DFT results

We ran PBEsol+D3 on the (10-10) facet of Zn5MgO6 (space group P31m, trigonal) (9.7 Å slab) and found that its valence band maximum below the vacuum level is 6.06 eV.
When the (100) facet of ordered Ge0.25Si0.75 (space group Pmn2_1, orthorhombic) (3.9 Å thick hydrogen-passivated film) is calculated with DFT-r2SCAN, the valence band maximum below the vacuum level is 5.76 eV.
When the (110) facet of pyrite-type ZnSe2 (space group Pa-3, cubic) (4.5 Å slab) is calculated with DFT-PBE, the valence band maximum below the vacuum level is 5.33 eV.
We ran DFT-PBE on the (010) facet of monoclinic ZrO2 (7.9 Å slab) and found that its valence band maximum below the vacuum level is 3.73 eV.
We ran DFT-r2SCAN on the (11-20) surface of MgHgZnTe3 (space group P3m1) (6.7 Å film) and found that its valence band maximum below the vacuum level is 5.46 eV.
When the (10-10) facet of hexagonal CdSe (11.4 Å slab) is calculated with PBE+D3(BJ), the valence band maximum below the vacuum level is 5.71 eV. Experimentally, CdSe (P63mc) has an ionisation energy of 6.62 eV (photoemission).
We ran vdW-DF-cx on an atomically thin sheet of rhombohedral CrCl3 (thickness of 2 layers) and found that its valence band maximum below the vacuum level is 6.43 eV.
We ran RPBE+D3 on the (10-10) facet of WZ InP (10.7 Å slab) and found that its valence band maximum below the vacuum level is 5.02 eV. As measured, InP (F-43m) has an ionisation energy of 5.75 eV.
We ran HSE06@PBE on the (100) facet of ordered Ge0.5Si0.5O2 (space group Pmn2_1, orthorhombic) (7.0 Å slab) and found that its valence band maximum below the vacuum level is 8.34 eV.
When the (100) surface of matlockite-type SrFCl (space group P4/nmm) (6.2 Å film) is calculated with DFT-PBE, the valence band maximum below the vacuum level is 6.99 eV.
When the (010) surface of Li3Al2GaO6 (space group C2/m) (8.5 Å film) is calculated with DFT-PBEsol, the valence band maximum below the vacuum level is 6.07 eV.
When the (0001) facet of beta-Si3N4 (7.3 Å slab) is calculated with HSE06@PBE, the valence band maximum below the vacuum level is 6.67 eV.